UPS (I4/mmm) by MACE-MPA-0 (machine-learned potential) => volume 18 Å³ per atom [measured: UPS (P4/nmm): volume = 19.34 Å³/atom (diffraction)]
GeF₄ (I4̄3m), at p = 2 GPa by CHGNet 0.3.0+D3(BJ) (machine-learned potential) => volume 14 Å³ per atom
SnGeSTe (Pm), -1.5% uniaxial strain parallel to [010] by r²SCAN+rVV10 => volume 26 Å³ per atom
Co₃Fe₄ (I4/mmm) by PBEsol => volume 11 Å³ per atom